Computed values

MACE-MPA-0 (machine-learned potential) run on tetragonal ordered Ag2S0.5Se0.5 [P4mm, tetragonal] finished: lowest Γ-point phonon frequency excluding acoustic modes (imaginary reported as negative) = 23.82 cm^-1
SCAN run on V4ZnCuC2 [P-6m2] finished: density of states N(E) averaged over approximately EF ± 0.2 eV = 0.707 states/eV per atom
r2SCAN+SOC run on LaRu2Si2N [I4/mmm], +3% uniaxial strain along [110] finished: V/N = 16.2 A^3/atom
rVV10 run on orthorhombic Br4I3Cl [Imm2, orthorhombic] finished: GH = 6.35 GPa, E_Hill = 16.60 GPa, maximum phonon frequency at Γ (simulation cell) = 198.7 cm^-1, enthalpy of mixing ΔH_mix from the Cmcm end members BrCl and BrI = -9.766 meV atom⁻¹, polycrystalline Poisson's ratio ν (Hill average) = 0.307
PET-OMat-S (machine-learned potential) run on monoclinic Ag4SiGeSe6 [Cm, monoclinic] finished: GH = 12.97 GPa, E_Hill = 35.57 GPa, polycrystalline Poisson's ratio ν (Hill average) = 0.371, longitudinal sound velocity vl (polycrystalline) = 3.442 km s⁻¹, transverse acoustic velocity vT in polycrystalline form = 1.560 km s⁻¹, ΘD (elastic) = 176.5 K
BLYP+SOC run on rhombohedral LaPt2Ga [R-3m, rhombohedral] (remark: doubtful: it includes the strain energy of another functional's geometry) finished: formation energy from the elements = -0.98 eV/atom
PET-OMAD-S (machine-learned potential) run on tetragonal HgCu4 [I4/m, tetragonal] (remark: without LO-TO splitting) finished: highest optical phonon frequency at Γ = 200 cm^-1
r2SCAN run on tetragonal LaEuPo2 [P4/mmm, tetragonal] finished: density of states N(E) averaged over approximately EF ± 0.2 eV = 0.463 states/eV per atom, mean Fermi velocity ⟨vF⟩ = 5.933 10⁵ m/s, DOS spin polarization near EF = 8.73 %, GH = 23.04 GPa, E_Hill = 58.47 GPa, C11 = 71.35 GPa
SOGGA run on monoclinic SrHfP2O8 [C2/m, monoclinic] (remark: doubtful) finished: directionally averaged hole effective mass (harmonic mean) = 4.737 mₑ
r2SCAN run on cristobalite-type PNO [I212121, orthorhombic] finished: V/N = 12.4 A^3/atom
PBEsol run on rhombohedral RbIO3 (rubidium iodate) [R3m, rhombohedral] (remark: doubtful: two programs disagree under PBEsol) finished: calculated minimum direct band gap = 2.416 eV; vs experiment: optical gap = 4.0 eV (at an unstated temperature)
LDA run on hexagonal Cu6InSn [P-6m2, hexagonal], cell parameters taken from Ni6InSn finished: calculated band gap = 0.00 eV
PBEsol run on cubic NaSrZnBi [F-43m, cubic] finished: lowest Γ-point phonon frequency excluding acoustic modes (imaginary reported as negative) = 56.71 cm^-1
TM run on monoclinic Ag2CdSiSTe3 [Cm, monoclinic] (remark: doubtful) finished: CBM effective mass = 0.17 mₑ
PBEsol run on monoclinic AgInS2O8 [C2/m, monoclinic] (remark: doubtful) finished: directionally averaged hole effective mass (harmonic mean) = 3.909 mₑ
LDA run on VNi [P2/m] (remark: doubtful: the cells may differ in a second way, such as a distortion that only some of them made, so their differences needn't come from the stated change) finished: density of states N(E) averaged over approximately EF ± 0.4 eV = 1.084 states/eV per atom
LDA run on RbLiPtF6 [P312] (remark: doubtful: it includes the strain energy of another functional's geometry) finished: formation energy from the elements = -2.34 eV/atom
r2SCAN run on monoclinic HgSb2S2Cl2 [C2/m, monoclinic] finished: directionally averaged hole effective mass (harmonic mean) = 0.489 mₑ
WC run on orthorhombic AuCa [Cmcm, orthorhombic] finished: V/N = 27.3 A^3/atom
PET-OMat-S (machine-learned potential) run on tetragonal CaAgIn [I4/mmm, tetragonal] finished: C44 = 14.86 GPa, polycrystalline Poisson's ratio ν (Hill average) = 0.297, longitudinal sound velocity vl (polycrystalline) = 3.523 km s⁻¹, transverse acoustic velocity vT in polycrystalline form = 1.892 km s⁻¹, ΘD (elastic) = 209.8 K
r2SCAN run on tetragonal Ge5C [I-4m2, tetragonal] finished: density = 5.500 g/cm³, nearest-neighbor distance averaged over all atoms = 2.271 angstrom, lattice parameter along the a axis = 3.750 angstrom, unit-cell edge length c = 16.11 angstrom, average C-site bond length (4 nearest neighbors) = 2.155 angstrom
AM05 run on orthorhombic HgMn3STe3 [Amm2, orthorhombic], cell parameters taken from HgZn3STe3 finished: density of states N(E) averaged over approximately EF ± 0.2 eV = 0.537 states/eV per atom, DOS spin polarization near EF = -51.62 %, highest spin magnetic moment among all atomic sites = 4.180 Bohr magnetons
PET-MAD-S 1.6 (machine-learned potential) run on tetragonal KPd2P2 [I4/mmm, tetragonal] finished: GH = 19.59 GPa, E_Hill = 48.63 GPa, C11 = 87.45 GPa, C12 = 13.60 GPa, C13 = 15.10 GPa, C33 = 38.45 GPa
HSE12 run on Sr2PdZnN [P4/mmm] finished: V/N = 21.7 A^3/atom